DFT results

MgZn3O4 (Pm) | r2SCAN | static permittivity: 8.0
KTlH2F4 (I422) | B3LYP | bulk modulus: 25 GPa
Ti2N (Pmmn) | r2SCAN | density of states within about 0.2 eV of the Fermi level: 0.747 states/eV per atom | Drude plasma energy (mean over directions): 3.629 eV | resistivity times mean free path, ρλ (mean over directions): 11.51 10⁻¹⁶ Ω m²
Cu2Lu2STe3 (C2) | r2SCAN | calculated band gap: 0.16 eV
Cd3InGa2P3Se3 (Cm) | HSE06 | energy of formation: -0.55 eV/atom
AlBNP (Pmc21), +1.5% biaxial strain in the (100) plane | PET-OMat-S+D3(BJ) (machine-learned potential) | energy relative to the unstrained cell: 6.319 meV/atom | mean in-plane stress, positive in tension: 5.703 GPa
LiBaP (P-6m2) | rev-vdW-DF2 | lowest optical phonon at the zone centre (negative if imaginary): 113.3 cm⁻¹
post-perovskite MgGeO3 (Cmcm), +0.75% uniaxial strain along [010] | PBEsol (remark: without LO-TO splitting) | top optical phonon: 725 cm-1; vs experiment: unstrained MgGeO3 (R-3): highest zone-centre phonon = 722 cm⁻¹ (powder, Raman and infrared spectroscopy)